{"formula": "PuNTe", "sg": "P4/nmm", "xc": "DFT (LDA)", "volume [Å³/atom]": 17.9}
{"formula": "TiBi2SrO6", "sg": "R3", "xc": "DFT (PBEsol)", "volume [Å³/atom]": 14.7}
{"formula": "Al2MgSiO6", "sg": "R3", "xc": "hybrid DFT (HSE06)", "volume [Å³/atom]": 8.6}
{"formula": "Fe2MnGe3", "sg": "Cmmm", "xc": "PET-OMat-S (machine-learned potential)", "volume [Å³/atom]": 14.7}
{"formula": "V4Mn", "sg": "I4/m", "xc": "OFR2", "volume [Å³/atom]": 12.4}
{"formula": "Al4Ni2TaTi", "sg": "Pmm2", "xc": "PET-OMat-S (machine-learned potential)", "volume [Å³/atom]": 14.5}
{"formula": "NiTi3S6", "sg": "R-3", "case": "under uniaxial strain of -1.5% in the [1-100] direction", "xc": "DFT (PBEsol)", "volume [Å³/atom]": 15.9, "experiment": "unstrained NiTi3S6 (R-3): volume = 16.95 Å³/atom (diffraction)"}
{"formula": "Sc4AsSe3", "sg": "Cmmm", "case": "under uniaxial strain of -1.5% in the [010] direction", "xc": "SevenNet-l3i5 (machine-learned potential)", "volume [Å³/atom]": 20.4}
{"formula": "Cd3Zn2STe4", "sg": "Cm", "case": "at 2 GPa", "xc": "hybrid DFT (HSE06)", "volume [Å³/atom]": 29.3}
{"formula": "Sn3NbS5Se3", "sg": "Cm", "xc": "DFT (PBEsol)", "volume [Å³/atom]": 24.0}
{"formula": "GaIr4La2Si3", "sg": "P-4m2", "xc": "r²SCAN+SOC", "volume [Å³/atom]": 17.8}
{"formula": "InGa3Te2Se2", "sg": "Cm", "case": "-1% uniaxial strain along [010]", "xc": "HSE06+D3", "volume [Å³/atom]": 29.1}